Computed values

Q: What does DFT-PBEsol give for Cs₂I₆Zr in Fm-3m?
A: The formation energy is -1.49 eV per atom.

Q: What does PET-OMat-S (machine-learned potential) give for HfSi₄Ti in F222?
A: The volume is 15.3 Å³ per atom.

Experimentally, GeS (orthorhombic (GeS-type, Pnma)) has an ionisation energy of 5.7 eV (photoemission).
Task: estimate the DFT (LDA) result for a nanosheet of GeS in R3m (1 layer) (remark: doubtful).
Answer: ionization potential 6.70 eV

Task: estimate the DFT-PBE result for the (11-20) surface of Al2PAs in P3m1 (9.8 Å film).
Answer: electron affinity 4.02 eV

Q: What does MACE-MPA-0+D3(BJ) (machine-learned potential) give for a substitutional Sb dopant in gray selenium (Se) (1 in 27) (remark: doubtful: it relaxed to a cell whose proportions differ from the given one's by over 8%)?
A: The substitution energy is -0.43 eV.

Q: What does DFT-PBE give for the (010) surface of PdNiGe2 in Pmc21 (5.9 Å film)?
A: The density of states within about 0.2 eV of the Fermi level is 0.542 states/eV per atom.

Q: What does DFT-PBEsol give for Cd₂Se₂SnTe (11-20) in P3m1 (4.2 Å film)?
A: The calculated band gap is 1.92 eV.

Q: What does DFT-PBE give for C₄HfSi₂Ti in P3m1 (remark: doubtful)?
A: The static dielectric constant is 18.0.

Q: What does PBE0@PBE give for the (11-20) surface of SnSiC2 in P3m1 (8.4 Å film)?
A: The electron affinity is 4.00 eV.

Q: What does PBE0@PBE give for AlLu₂O₉Y₃ in P31m?
A: The calculated band gap is 6.85 eV.

Task: estimate the Stillinger-Weber (force field) result for Hg₃S₂Te in P3m1.
Answer: volume 27.6 Å³ per atom

Q: What does DFT (LDA) give for Cd substituting for Al (next to 4 Sb) in In2Al2PSb3 in P3m1 (12.5% Cd)?
A: The calculated gap between filled and empty levels is 0.000 eV.

Task: estimate the PBE+D3 result for BrCa₂N (11-20) in R-3m (3.7 Å film).
Answer: electron affinity 1.68 eV

Task: estimate the DFT-PBE result for a (110)-oriented slab of CInNZr (about 9 Å thick (on the ordered crystal's own axes)).
Answer: density of states within about 0.2 eV of the Fermi level 0.211 states/eV per atom

Q: What does DFT-PBEsol give for Al₃InN₄ in P-43m?
A: The lattice constant a is 4.529 Å.

Q: What does DFT-PBEsol give for H₂NaRb in P4/mmm?
A: The volume is 20.9 Å³ per atom.

Task: estimate the DFT-PBE result for the (11-20) surface of CdMgTe2 in P3m1 (11.4 Å film).
Answer: electron affinity 3.74 eV

Q: What does MACE-MPA-0 (machine-learned potential) give for Ga₂PSb (11-20) in P3m1 (8.3 Å film)?
A: The surface energy is 0.36 J/m².

Q: What does DFT-PBE give for GeNi₂Si (100) in P2₁ (9.2 Å film) (remark: doubtful: it includes the strain energy of another functional's geometry)?
A: The surface energy is 0.42 J/m².

Q: What does DFT-PBEsol give for PbSe₅Sn₄ (100) in I4/mmm (4.2 Å film)?
A: The surface energy is 0.25 J/m².

Task: estimate the SevenNet-l3i5 (machine-learned potential) result for CdCu₂La₂ in Cmmm.
Answer: shear modulus (Hill average) 13.43 GPa and Young's modulus (Hill average) 37.09 GPa

Task: estimate the DFT-PBE result for a neutral In interstitial in In3P2As in C222 (24-atom cell, from the pure elements) (remark: doubtful).
Answer: formation energy 2.95 eV

Task: estimate the DFT-PBE result for Cu substituting for Ni (site 2 of 2) in MgNi4S8 in R-3m (1 in 8).
Answer: density of states within about 0.4 eV of the Fermi level 0.499 states/eV per atom

Q: What does DFT-PBEsol give for AlAs₃GaIn (010) in Cm (8.3 Å film)?
A: The calculated smallest direct gap is 1.205 eV.